{"formula": "Li2ZnAl2S5", "sg": "P21", "xc": "r2SCANh", "calculated band gap [eV]": 4.81}
{"formula": "KLiBe₂As₂", "sg": "P3̄m1", "xc": "HSE06 hybrid DFT", "calculated band gap [eV]": 1.95}
{"formula": "LiHS", "sg": "Ama2", "case": "start: r²SCAN", "xc": "GW (G₀W₀@r2SCAN)", "calculated band gap [eV]": 6.30}
{"formula": "Ra₂AcBiO₆", "sg": "Fm3̄m", "xc": "HSE06 hybrid DFT", "calculated band gap [eV]": 3.56}
{"formula": "SrFeReN₄", "sg": "P4̄2c", "xc": "r2SCAN meta-GGA", "calculated band gap [eV]": 0.58}
{"formula": "CsRbPbI₆", "sg": "F4̄3m", "xc": "HSE06 hybrid DFT", "calculated band gap [eV]": 0.00}
{"formula": "AgBaErS₃", "sg": "C2/m", "xc": "GGA-PBE", "remark": "4f levels left out", "calculated band gap [eV]": 1.02}
{"formula": "RbZn4As3", "sg": "P4/mmm", "xc": "HSE06 hybrid DFT", "calculated band gap [eV]": 0.72, "experimental value": "band gap = 0.58 eV (polycrystal, Arrhenius fit of intrinsic resistivity above 595 K)"}
{"formula": "NaCuZnTe₂", "sg": "I4̄m2", "xc": "HSE06 hybrid DFT", "calculated band gap [eV]": 1.47}
{"formula": "MoSi2-type FeAl2", "sg": "I4/mmm", "xc": "HSE06 hybrid DFT", "calculated band gap [eV]": 0.00}
{"formula": "Cs3Sr2Cl7", "sg": "I4/mmm", "xc": "DD-r2SCANH with spin-orbit coupling", "calculated band gap [eV]": 8.45}
{"formula": "NaCdP", "sg": "P6₃/mmc", "xc": "HSE06 hybrid DFT", "calculated band gap [eV]": 0.98}
{"formula": "tetragonal LaVO₄", "sg": "I4₁/amd", "xc": "GW (G₀W₀@r2SCAN)", "calculated band gap [eV]": 5.17, "experimental value": "LaVO4 (monoclinic monazite, P21/c): band gap = 3.5 eV (powder)"}
{"formula": "CaSiN₂", "sg": "I4̄2d", "xc": "HSE06 hybrid DFT", "calculated band gap [eV]": 5.41, "experimental value": "CaSiN2 (Pbca): optical gap = 4.5 eV (at an unstated temperature, by diffuse reflectance)"}
{"formula": "K3SnSb3", "sg": "Cm", "xc": "HSE06 hybrid DFT", "calculated band gap [eV]": 0.19}
{"formula": "KPaO₃", "sg": "Fd3̄m", "xc": "HSE06 hybrid DFT", "calculated band gap [eV]": 4.19}